Al1 Ga1 In1 N3 in P3m1 by SevenNet-0 (machine-learned potential) -> atomic volume 12.8 Å³/atom
CaPbZr2O6 in Amm2, at 8 GPa by PBEsol -> atomic volume 13.0 Å³/atom
Bi1 O6 Pb2 Ta1 in R-3 by PBEsol -> atomic volume 15.3 Å³/atom
alpha-germanium telluride in R3m, under biaxial strain of +0.8% in the (11-20) plane by CHGNet 0.3.0 (machine-learned potential) -> atomic volume 27.2 Å³/atom; vs experiment: unstrained GeTe (Fm-3m): volume 27.27 Å³/atom (diffraction)
cubic boron arsenide in F-43m by GFN1-xTB (tight binding) -> atomic volume 13.1 Å³/atom; vs experiment: volume 13.63 Å³/atom (diffraction)
C5 Ta3 Zr2 in C2/m, under biaxial strain of +2.25% in the (001) plane by MACE-MPA-0 (machine-learned potential) -> atomic volume 12.2 Å³/atom
Br6 Ge1 K2 in P4/mnc by PBE -> atomic volume 33.0 Å³/atom
C1 N2 Nb1 Ta2 in Pm by PBE -> atomic volume 11.8 Å³/atom
TaNb4CrN6 in P3m1 by PET-MAD-S 1.6 (machine-learned potential) -> atomic volume 10.5 Å³/atom
rock-salt titanium carbide by PBEsol -> atomic volume 9.9 Å³/atom; vs experiment: volume 10.13 Å³/atom (diffraction)
Ge2 Pb1 Se3 in P-3m1, under biaxial strain of +0.8% in the (0001) plane by LDA -> atomic volume 23.1 Å³/atom
Cu (copper) by EAM (force field) -> atomic volume 11.8 Å³/atom; vs experiment: volume 11.49 Å³/atom (180 K, diffraction)
O6 Sb1 Sr2 Y1 in I4/m by MACE-MPA-0 (machine-learned potential) -> atomic volume 14.5 Å³/atom
ZrSSe in P3m1 by optB88-vdW -> atomic volume 24.4 Å³/atom
cubic BaFeO3, ↑↓↑↓ spin stacking of (110) planes by BLYP -> atomic volume 13.1 Å³/atom; vs experiment: BaFeO3 (R3m): volume 13.08 Å³/atom (293 K, diffraction)
YInAlN3 in I4mm by PBEsol -> atomic volume 12.0 Å³/atom
famatinite Cu3SbS4 in I-42m, +1% biaxial strain in the (001) plane by PET-OMAD-S (machine-learned potential) -> atomic volume 19.0 Å³/atom; vs experiment: unstrained Cu3SbS4 (I-42m): volume 19.49 Å³/atom (diffraction)
Ba3 O9 Ru2 Zr1 in P6_3/mmc, under biaxial strain of -2.4% in the (0001) plane by PBEsol -> atomic volume 13.2 Å³/atom; vs experiment: unstrained Ba3 O9 Ru2 Zr1 (P63/mmc): volume 13.76 Å³/atom (diffraction)
C6 Hf1 Si5 in P3m1 by PBEsol -> atomic volume 11.2 Å³/atom
BiFeO3 (bismuth ferrite) in R3c, ↑↓↑↓ spin stacking of (0001) planes by PBEsol -> atomic volume 12.2 Å³/atom; vs experiment: BiFeO3 (R3c): volume 12.47 Å³/atom (295 K, diffraction)
ordered SrTi0.5Zr0.5O3 in P4/mmm by PBEsol -> atomic volume 13.0 Å³/atom
Al2 As2 Ga1 P1 in I-4m2 by PBE -> atomic volume 22.7 Å³/atom
SiP2O7 in P63/m, +1.5% biaxial strain in the (0001) plane by PBEsol -> atomic volume 12.0 Å³/atom; vs experiment: unstrained SiP2O7 (P21/c): volume 10.88 Å³/atom (diffraction)
Hg4SSe2Te in Pm by PBE -> atomic volume 31.3 Å³/atom
CoPt2RuSi4 in Pm, at 6 GPa by r2SCAN -> atomic volume 13.4 Å³/atom
CuGa2SnN4 in P-6m2 by PET-MAD-S 1.6 (machine-learned potential) -> atomic volume 12.0 Å³/atom
ordered CdSe0.5Te0.5 in P-4m2 by PBEsol -> atomic volume 31.1 Å³/atom
LaScCu2O4 in C2/m by PBE -> atomic volume 15.7 Å³/atom
Ge1 Si1 W1 in Cmcm, -1.6% strain applied along the [100] axis by PET-OMAD-S (machine-learned potential) -> atomic volume 14.0 Å³/atom
H6 Hf1 Sr1 in C2/m by LDA -> atomic volume 8.2 Å³/atom
Ag1 Zr3 in Pm-3m by r2SCAN -> atomic volume 21.3 Å³/atom; vs experiment: Ag1 Zr3 (P4/mmm): volume 20.78 Å³/atom (diffraction)
Co2 Ni1 Ru2 Si10 in Cm, under biaxial strain of +3% in the (001) plane by PBEsol -> atomic volume 13.7 Å³/atom